According to MACE-MPA-0 (machine-learned potential), antifluorite Li2S has a volume of 16 Å³ per atom. Measurements on Li2S (Fm-3m) find a volume of 15.62 Å³/atom (diffraction).

At the PBEsol level, the CrMo2 (0001) surface [P-3m1, No. 164] (7.9 Å film) shows a density of states within about 0.2 eV of the Fermi level of 0.940 states/eV per atom.

According to r²SCAN+D3(BJ), Cu4Ge2Se3Te3 [P1, No. 1] (remark: doubtful: it includes the strain energy of another functional's geometry) has an energy of formation of -0.2 eV per atom.

According to r²SCAN+rVV10, the (11-20) surface of hexagonal CsVCl3 [P63/mmc] (7.2 Å film) (remark: not the ground state) has an ionization potential of 3.6 eV.

According to PBEsol, the Al2O6SrTi (001) surface [C2/c, No. 15] (8.3 Å film) has a theoretical smallest direct gap of 2.544 eV.

According to r2SCAN, GaRu5Ti4 [P4/mmm, No. 123] has a density of states within about 0.2 eV of the Fermi level of 0.243 states/eV per atom.

At the PET-OMat-S (machine-learned potential) level, the HfPt7 (100) surface [I4/mmm, No. 139] (3.9 Å film) shows a surface energy of 2.0 J/m².

At the BEEF-vdW level, the Ga4InSb5 (010) surface [Imm2, No. 44] (10.9 Å film) shows an ionization potential of 4.6 eV.

At the r²SCAN+SOC level, As2BaMgSr [Cmc2_1, No. 36] shows a hole mass (harmonic mean over directions) of 0.438 m_e.

According to PBEsol, the Mg(Rh)^{0} defect in In2MgRh [Cmcm, No. 63] (24-atom cell) has a density of states within about 0.4 eV of the Fermi level of 0.403 states/eV per atom.

According to r2SCAN, the (101) surface of Cs2TeI4 [I4/mmm] (12.9 Å film) has a surface energy of 0.1 J/m².

According to HSE12, L12 FePd3 has a density of states within about 0.4 eV of the Fermi level of 0.343 states/eV per atom, a spin polarisation near the Fermi level of -26.61 % and a largest spin moment on one atom of 3.903 μB. In the lab, FePd3 (Pm-3m) shows an ordered moment of 2.73 μB (AuCu3 type, for Fe, literature value, atomic order possibly incomplete).

At the SevenNet-0 (machine-learned potential) level, AsLi2SSe3Tl [Cm, No. 8] (remark: doubtful: it relaxed to a cell whose proportions differ from the given one's by over 8%) shows a transverse speed of sound in a polycrystal of 1.092 km/s and an elastic Debye temperature of 125.1 K.

According to PBEsol, the Vac(Mn)^{0} defect (next to 4 Fe and 4 Mn) in AsFeMn2 [F-43m, No. 216] (32-atom cell) (remark: doubtful) has a density of states within about 0.4 eV of the Fermi level of 0.706 states/eV per atom, a spin polarisation near the Fermi level of 61.13 %, a net spin moment of the cell of 17.02 μB and a largest spin moment on one atom of 2.539 μB.

According to r2SCAN, Sb substituting for P (next to 4 In) in InGaPAs [P-4m2] (1 in 8) has a lattice constant a of 4.108 Å, a lattice constant c of 11.71 Å, a mean distance from the doped site to its 4 nearest neighbours of 2.735 Å and a change in volume per atom of 2.083 %.

At the HSE12s level, the Cu2La3Zn7 (100) surface [C2/m, No. 12] (13.2 Å film) (remark: doubtful: it includes the strain energy of another functional's geometry) shows a surface energy of 0.9 J/m².